At the PBEsol level, PdNiGaAl (P4mm) (remark: without LO-TO splitting) shows a highest zone-center phonon frequency of 321 cm-1.
According to r²SCAN, CsNaPH (P3m1) (remark: without LO-TO splitting) has a highest zone-center phonon frequency of 2241 cm-1.
At the PET-OMat-S (machine-learned potential) level, rock-salt scandium nitride (Fm-3m) (+1.5% biaxial strain in the (110) plane) (remark: without LO-TO splitting) shows a highest zone-center phonon frequency of 266 cm-1. Experimentally, ScN (Fm-3m) has a highest zone-centre phonon of 340.7 cm⁻¹ (film, spectroscopic ellipsometry).
At the LDA level, GaBiS4 (Cmmm) (remark: without LO-TO splitting) shows a highest zone-center phonon frequency of 299 cm-1.
According to PET-OMAD-S (machine-learned potential), Cs2RbTlCl4 (I4/mmm) (+2% uniaxial strain along [001]) (remark: without LO-TO splitting) has a highest zone-center phonon frequency of 131 cm-1.
At the r²SCAN level, Rb2Cd2F4BrCl (I4mm) (remark: without LO-TO splitting) shows a highest zone-center phonon frequency of 426 cm-1.
At the r²SCAN level, NbVW (P-3m1) (remark: without LO-TO splitting) shows a highest zone-center phonon frequency of 273 cm-1.
At the PBEsol level, YTiGe (P4/nmm) (on the lattice of YZrGe) (remark: without LO-TO splitting) shows a highest zone-center phonon frequency of 246 cm-1.